Computed values

* MgLa$_{6}$Si (space group #123): DFT (PBE) computed VBM–CBM gap 0.0 eV
* MgGeO$_{3}$ (space group #155), (11$\bar{2}$0) in-plane biaxial strain of +0.8%: DFT (PBE) atomic volume 10 Å³ per atom [experimental value: unstrained MgGeO3 (C2/c): volume = 10.88 Å³/atom (293 K, diffraction)]
* Pt$_{6}$GeSi$_{2}$ (space group #174), uniaxially strained by -2% along [0001]: r2SCAN meta-GGA atomic volume 15 Å³ per atom
* HfWO$_{5}$ (space group #31): r2SCAN meta-GGA average electron effective mass 0.69 mₑ